crystal & space group & method & result & experiment \\
\hline
sodium tungsten oxide (Na2W2O7) & Cmce, No. 64 & DFT-r2SCAN & cell volume per atom 14.3 A^3/atom & volume = 14.36 Å³/atom (diffraction) \\
Ni2ZnGa & Fm-3m & DFT-r2SCAN & net spin moment 0.00 Bohr magnetons per atom & - \\
titanium arsenide (TiAs) & P6_3/mmc, No. 194 & DFT-PBEsol & line resistivity at 8 nm linewidth and 300 K (square cross-section) 53.6 μΩ-cm & - \\
lead iodide (PbI2) & P2_1/c, No. 14 & r2SCAN+rVV10 & static dielectric constant 26.2 & PbI2 (P-3m1): static permittivity = 20.8 \\
CsNb2HO5 & I4_1md, No. 109 & PBE0 & formation enthalpy -2.32 eV atom⁻¹ & - \\
BaBiO2Br & I4mm & DFT-r2SCAN & crystal density 6.66 g/cm³; cohesive energy (E_coh) 4.31 eV atom⁻¹ & - \\
Hg2WO2(TeO3)2 & C2/c, No. 15 & DFT-HSE06 & ε_inf 3.35; lowest zone-centre optical mode frequency 18 1/cm; highest phonon frequency at Γ with the non-analytical term correction 981 1/cm & - \\
Zn4N2Te & I-4, No. 82 & DFT-r2SCAN & crystal density 4.85 g/cm³; signed distance to the hull of all other phases (positive above) 59 meV atom⁻¹; cohesive energy (E_coh) 2.66 eV atom⁻¹ & - \\
sodium rhenium oxide (NaRe3O9) & P-3m1, No. 164 & DFT-r2SCAN & room-temperature resistivity 6.2 μΩ-cm & - \\
EuCN2 & Pnma & DFT-r2SCAN & net spin moment 1.75 Bohr magnetons per atom & - \\
silver chloride (Ag3Cl4) & Pm-3m, No. 221 & DFT-r2SCAN & crystal density 5.01 g/cm³; signed distance to the hull of all other phases (positive above) 29 meV atom⁻¹; cohesive energy (E_coh) 2.57 eV atom⁻¹; Fermi-level density of states 0.60 per eV per atom & - \\
Bi2S2IBr & Pmc21 & DFT-HSE06 & calculated band-gap energy 2.51 eV & - \\
GaAlW2O8 & Cm & DFT-r2SCAN & ε_inf 5.60; lowest zone-centre optical mode frequency 132 1/cm; highest phonon frequency at Γ with the non-analytical term correction 883 1/cm; lowest polar transverse optical phonon frequency ωTO 132 1/cm; static birefringence 3.09 & - \\
Pb3IF5 & P4/nmm, No. 129 & r2SCAN+rVV10 & formation enthalpy -2.28 eV atom⁻¹ & - \\
B2SO6 & Fdd2 & r2SCAN+rVV10 & net spin moment 0.00 Bohr magnetons per atom & - \\
TiOBr & Pmmn, No. 59 & HSE06+D3 & calculated band-gap energy 2.14 eV & band gap = 2.0 eV (single crystal, transmittance edge) \\